{"formula": "trigonal Ga₃N₂Sn₂Ti", "sg": "P3m1, trigonal", "xc": "PET-OMat-S (machine-learned potential)", "ΔE_f [eV per atom]": -0.23}
{"formula": "orthorhombic Ag₂AsKO₄", "sg": "I222, orthorhombic", "xc": "r2SCAN", "computed lowest direct bandgap [eV]": 1.567}
{"formula": "triclinic C₁₂H₁₂F₁₂", "sg": "P1̄, triclinic", "xc": "optPBE-vdW", "remark": "doubtful: it includes the strain energy of another functional's geometry", "ΔE_f [eV per atom]": -0.85}
{"formula": "hexagonal FHLa₂Se₂", "sg": "P6̄m2, hexagonal", "xc": "HSE06", "elastic stiffness constant C13 [GPa]": 41.66, "elastic stiffness constant C33 [GPa]": 122.2, "elastic stiffness constant C44 [GPa]": 49.04, "Poisson's ratio (Voigt–Reuss–Hill average)": 0.247, "longitudinal acoustic velocity (polycrystalline average) [km/s]": 4.841, "transverse sound velocity v_t of the polycrystalline aggregate [km/s]": 2.807}
{"formula": "Fe3Sn", "sg": "P63/mmc", "xc": "r2SCAN", "total magnetic moment per atom [μB/atom]": 1.89, "lab value": "saturation moment per atom = 1.7 μB (single crystal, 2 K, SQUID magnetometry)"}
{"formula": "rhombohedral CoFe₆", "sg": "R3̄m, rhombohedral", "case": "at 4.5 GPa", "xc": "HSEsol", "total magnetic moment per atom [μB/atom]": 2.61}
{"formula": "LiCu2InTiSe4", "sg": "P-42m", "xc": "TPSS", "effective mass of electrons [m_0]": 0.95}
{"formula": "Ta3MoN2", "sg": "P-3m1", "case": "P-3m1 order with 25% unlike pairs", "xc": "HSE06", "density of electronic states g(E) within roughly 0.4 eV on either side of the Fermi level [states/eV per atom]": 0.452}